First-principles data

| formula | space group | case | theory | remark | result | measured |
|---|---|---|---|---|---|---|
| C12F8N4S2 | C2/m | - | HSE06+D3(BJ) | - | calculated minimum vertical band gap 1.474 eV; harmonic average of the effective mass of holes over crystal directions 1.496 m_e | - |
| Cu5Au5Sn2 | #3 | at a pressure of 10 GPa | HSE | - | electronic DOS in a window of about ±0.4 eV centered on the Fermi energy 0.222 states/eV per atom | - |
| HfZr2TiO8 | C222 | -3% biaxial strain in the (010) plane | LDA | - | ΔE vs. the undeformed cell 20.54 meV atom⁻¹; ⟨σ∥⟩ (tension positive) -8.330 GPa | - |
| AlTeS | #14 | under +1.5% shear between [010] and [001] | BEEF-vdW | doubtful | electronic DOS in a window of about ±0.4 eV centered on the Fermi energy 0.211 states/eV per atom | - |
| ReSTe | #216 | +3% biaxial strain in (111), no Poisson relaxation | HSE | - | calculated energy band gap 0.22 eV | - |
| CuCd2AlTe4 | #121 | - | GGA-PBEsol | doubtful | direction-averaged optical dielectric constant 9.740; directionally averaged long-wavelength refractive index 3.121 | - |
| Ba2RuHgO6 | #225 | - | LDA | - | electronic DOS in a window of about ±0.2 eV centered on the Fermi energy 0.561 states/eV per atom; spin polarization near the Fermi level 91.17 %; largest single-site spin moment (m_max) 1.215 Bohr magnetons | - |
| TaPt6Pb | #65 | Cmmm configuration | r²SCAN | - | density 19.67 g/cc; mean distance to the closest neighbouring atom 2.775 angstrom; cell length a 5.720 angstrom; unit-cell edge length b 16.99 angstrom; lattice parameter c 8.123 angstrom | - |
| Cu2MnHfS4 | #42 | - | r²SCAN | - | harmonic average of the effective mass of holes over crystal directions 1.495 m_e; G_VRH 18.96 GPa; modulus of elasticity (Hill average) 52.46 GPa; maximum phonon frequency at Γ (simulation cell) 374.4 cm⁻¹; largest single-site spin moment (m_max) 4.279 Bohr magnetons; Poisson's ratio (Hill) 0.383 | - |
| La2ZnPtO6 | #148 | - | GGA-PBEsol | without LO-TO splitting | highest Γ-point phonon frequency 652 cm⁻¹ | - |
| SrTa2O6 | #12 | +1% (100) biaxial strain | BEEF-vdW | - | V/N 15.5 Å³/atom | unstrained SrTa2O6 (Pnma): volume = 13.12 Å³/atom (diffraction) |
| Ag4Al5 | #2 | - | MACE-MPA-0 (machine-learned potential) | - | G_VRH 19.58 GPa; modulus of elasticity (Hill average) 54.25 GPa; Poisson's ratio (Hill) 0.385; longitudinal acoustic velocity (polycrystalline average) 4.086 km s⁻¹; transverse sound velocity vt of the polycrystalline aggregate 1.766 km s⁻¹; ΘD (elastic) 232.7 K | - |